Calculated properties

As measured, CrCl3 (hexagonal) has an ordered moment of 2.7 μB (for Cr, neutron diffraction). Calculations on monoclinic chromium(III) chloride with SCAN yield a spin moment of Cr of 2.66 μB.

Experimentally, PbF2 (Fm-3m) has a formation enthalpy of -675.99 kJ/mol (beta, 298.15 K). With PBE, we obtain for cubic lead fluoride an energy of formation of -2.37 eV/atom.

When LiCl (Fm-3m) is measured, the zone-centre TO phonon is 191 cm⁻¹ (infrared reflectivity oscillator fit). With r²SCAN, we obtain for B1 lithium chloride a TO phonon at Γ of 192 cm⁻¹.

Measurements on Tl2SeO4 (Pnma) find a volume of 18.84 Å³/atom (291 K, diffraction). Calculations on β-K2SO4-type thallium selenate with SCAN yield a volume of 18.6 Å³/atom.